DFT results

compound	symmetry	method	result	measured
potassium manganese phosphide (KMnP)	P4/nmm	DFT (PBE)	maximum local moment m$_{max}$ 2.85 Bohr magnetons; saturation magnetisation μ_0M_s 0.00 T; magnitude of the spin polarisation of the Fermi-level density of states 0.0 %; energy by which FM order is favored over the best competing order -80 meV per magnetic atom	ordered moment = 3.96 μB (powder, for Mn, 12 K, neutron diffraction)
thallium vanadium chloride (TlVCl$_{3}$)	P6$_{3}$/mmc	r2SCAN+rVV10	magnetic moment 0.00 μB/atom	-